{"formula": "TlVC2", "sg": "#160", "xc": "AM05", "calculated bandgap energy [eV]": 0.32}
{"formula": "zirconium chloride (ZrCl4)", "sg": "#13", "xc": "PBE+D3(BJ)", "calculated bandgap energy [eV]": 3.56}
{"formula": "tricesium bismuthide (Cs3Bi)", "sg": "#225", "case": "at 2 GPa", "xc": "DFT-HSE06", "calculated bandgap energy [eV]": 1.39, "experiment": "Cs3Bi (β, Fm-3m) at ambient pressure: band gap = 0.55 eV"}
{"formula": "HfSSe", "case": "sheet, +0.5% biaxial strain in its plane", "xc": "DFT (LDA)", "calculated bandgap energy [eV]": 0.60}
{"formula": "TlGaTi2S6", "sg": "#25", "xc": "PBE0", "calculated bandgap energy [eV]": 1.71}
{"formula": "WMo", "sg": "Cmmm", "xc": "r²SCAN+SOC", "calculated bandgap energy [eV]": 0.00}
{"formula": "Hf2Ti2N3", "sg": "#160", "case": "using the Hf2Zr2N3 cell parameters", "xc": "DFT (LDA)", "calculated bandgap energy [eV]": 0.00}
{"formula": "NaMgBO3", "sg": "C2/c", "case": "-1% uniaxial strain along [100]", "xc": "HSE06@PBE", "calculated bandgap energy [eV]": 5.40}
{"formula": "BaSrZr2O6", "sg": "Fm-3m", "xc": "rSCAN", "calculated bandgap energy [eV]": 3.81}
{"formula": "magnesium germanium nitride (MgGeN2)", "sg": "#156", "xc": "GW (G₀W₀@PBE)", "calculated bandgap energy [eV]": 1.18, "experiment": "MgGeN2 (Pna21): band gap = 4.28 eV (film, optical transmittance)"}
{"formula": "cadmium(II) telluride (CdTe)", "case": "+0.5% uniaxial strain parallel to [111]", "xc": "B3LYP", "calculated bandgap energy [eV]": 1.88, "experiment": "unstrained CdTe (F-43m): band gap = 1.56 eV (0 K)"}
{"formula": "AgMgHBr2", "sg": "#47", "xc": "PW91", "calculated bandgap energy [eV]": 2.05}
{"formula": "In4GaAsSb4", "sg": "#166", "xc": "SCAN", "calculated bandgap energy [eV]": 0.00}
{"formula": "MgCdSSe", "sg": "#160", "xc": "DFT-HSE06", "calculated bandgap energy [eV]": 1.70}
{"formula": "delafossite CuTaN2", "sg": "R-3m", "case": "+2.4% biaxial strain in the (0001) plane", "xc": "DFT-PBEsol", "calculated bandgap energy [eV]": 0.54, "experiment": "unstrained CuTaN2 (delafossite, R-3m): band gap = 1.5 eV (powder, diffuse reflectance)"}
{"formula": "Ti2CO6", "sg": "C222", "xc": "DFT-HSE06", "calculated bandgap energy [eV]": 4.66}